Calculated properties

[HSE06+D3(BJ)] C18H14O2Se2 in P-1, #2, biaxially strained by -0.75% in the (010) plane: calculated Eg (direct) = 1.485 eV
[r2SCAN+rVV10] TeAsBr in P3m1, #156: calculated Eg (direct) = 1.166 eV
[HSE] SnS in P21/m, #11, biaxially strained by +3% in the (010) plane: calculated Eg (direct) = 1.592 eV, energy relative to the unstrained structure = 4.427 meV per atom, mean biaxial stress (tension positive) = 0.872 GPa [observed: unstrained SnS (orthorhombic, Pnma): smallest direct gap = 1.3 eV (approximate)]
[HSEsol] Ge3AsO4F3 in P1, #1: calculated Eg (direct) = 4.863 eV
[SCAN+rVV10] C13H16Ru in P-1, #2 (remark: doubtful: the cell isn't fully relaxed): calculated Eg (direct) = 3.540 eV
[GW (G0W0@r2SCAN)] RbAuF6 in R-3, #148: calculated Eg (direct) = 6.682 eV
[ωB97X] Sn3Br4I2 in P-3m1, #164, biaxially strained by -2% in the (0001) plane: calculated Eg (direct) = 6.450 eV
[HSE06+D3(BJ)] C9H5N in P-1, #2: calculated Eg (direct) = 3.889 eV, hole effective mass (harmonic mean over directions) = 3.084 m0
[HSE] Lu2NbVO8 in C2, #5, external pressure of 1.5 GPa: calculated Eg (direct) = 4.156 eV, median optical transition energy E_med = 8.925 eV
[HSE] YLuN2 in P-3m1, +1.2% biaxial strain in the (0001) plane: calculated Eg (direct) = 1.617 eV, energy relative to the unstrained structure = 5.547 meV per atom, mean biaxial stress (tension positive) = 4.790 GPa
[r2SCAN0] CuAu-ordered CuInS2 in P-4m2, -1% uniaxial strain along [110]: calculated Eg (direct) = 2.128 eV, median optical transition energy E_med = 7.130 eV [observed: unstrained CuInS2 (I-42d): band gap = 1.5 eV (optical absorption and thermoreflectance)]
[HSE06+D3(BJ)] C4H5N3O2 in P1, at 3 GPa: calculated Eg (direct) = 3.257 eV
[HSE06@PBE] Cd2ZnS2Se in P3m1, at 4.5 GPa: calculated Eg (direct) = 1.667 eV
[HSE12s] CoSb2-type IrN2, -1% uniaxial deformation along [010]: calculated Eg (direct) = 1.719 eV
[r2SCAN+rVV10] Pb2CdZnO2S2 in P3m1: calculated Eg (direct) = 2.291 eV
[HSE] NiN4H6O4 in C2/m, #12, external pressure of 4 GPa: calculated Eg (direct) = 3.296 eV, median optical transition energy E_med = 8.582 eV